Simulation summary

We ran DFT-PBEsol on digallium pentatelluride (Ga₂Te₅) (#87) and found that its lattice parameter a is 7.870 angstrom, its c is 6.811 angstrom, its ρ is 6.120 g cm⁻³ and its average nearest-neighbor distance is 2.703 angstrom. Experimentally, Ga2Te5 (I4/m) has a = 7.913, c = 6.848 Å (X-ray diffraction) and a density of 5.85 g/cm³ (tetragonal, single crystal, directly measured density).

When Pb2SiO4 (I4/mmm) is calculated with DFT (LDA), the effective mass of electrons is 0.32 m_0.

When Ag₂BiO₃ (#7) is calculated with DFT-PBEsol (remark: doubtful: it relaxed to a cell whose proportions differ from the given one's by over 8%), the effective mass of electrons is 1.62 m_0.

When MoReS₄ (#187) is calculated with rev-vdW-DF2, the mean atomic volume is 17.7 Å^3/atom.

We ran DFT-r2SCAN on La₂NiO₄ (#69) (shear strain of +4.5% between the [001] and [110] directions) and found that its total magnetic moment per atom is 0.00 μB per atom.

We ran vdW-DF2 on zinc metasilicate (ZnSiO₃) (#44) (starting from the monoclinic Cm structure) (remark: doubtful: it includes the strain energy of another functional's geometry) and found that its energy relative to the Imm2 phase is -0.040 meV per atom.

We ran PW91 on fcc cobalt (↑↓↑↓ spin stacking of (111) planes) and found that its mean density of states in a window of roughly ±0.4 eV centred on EF is 2.302 states/eV per atom and its largest single-site spin moment (m_max) is 0.000 Bohr magnetons. Experimentally, Co (cubic close-packed (fcc), nanocrystalline, Fm-3m) has an ordered moment of 1.8 μB (film, 21.6 nm, for Co, 300 K, SQUID magnetometry).

When niobium phosphide (NbP) (#109) is calculated with MACE-MPA-0 (machine-learned potential), the VRH shear modulus G is 109.0 GPa, the Young's modulus (Voigt–Reuss–Hill average) is 277.0 GPa, the elastic stiffness coefficient c11 is 365.0 GPa, the elastic stiffness coefficient c12 is 146.0 GPa, the elastic stiffness coefficient c13 is 127.9 GPa and the elastic stiffness coefficient c33 is 295.6 GPa. In the lab, it shows a C11 of 350 GPa (tetragonal non-centrosymmetric, single crystal, 77 K, ultrasound pulse-echo) and a C33 of 280 GPa (tetragonal, 1.8 K, ultrasound pulse-echo with density).

We ran GW (G0W0@PBE) on WMoS3Se (Cm) (+6.75% shear strain between [001] and [010]) and found that its calculated Eg is 1.36 eV.

We ran DFT-PBE on LiPtIn2 (Fm-3m) and found that its mean atomic volume is 18.0 Å^3/atom.

When La₃ScO₆ (#148) is calculated with PET-OMAD-S (machine-learned potential), the mean atomic volume is 16.2 Å^3/atom.

We ran optB88-vdW on TiSe2 (P-3m1) (on the lattice of HfSe2) and found that its elastic stiffness coefficient c33 is 11.79 GPa, its elastic stiffness coefficient c44 is 7.26 GPa and its ν (Hill average) is 0.136. In experiments on unstrained TiSe2 (trigonal, P-3m1), the C33 is 39 GPa (single crystal, inelastic neutron scattering) and the C44 is 14.3 GPa (single crystal, inelastic neutron scattering).

When Sb₂V₂P₃Cl₃ (#25) is calculated with MACE-MPA-0 (machine-learned potential), the mean atomic volume is 24.8 Å^3/atom.

We ran PBEsol+D3 on ordered In₀.₂₅Al₀.₇₅P₀.₅As₀.₅ (#25) (-0.8% [100] uniaxial strain) and found that its effective mass of electrons is 0.32 m_0.

When TaWNi₆ (#187) is calculated with PET-OMat-S (machine-learned potential), the elastic stiffness coefficient c44 is 75.03 GPa.

When FePtB (Fmmm) is calculated with MACE-MPA-0 (machine-learned potential), the E_f is -0.11 eV atom⁻¹.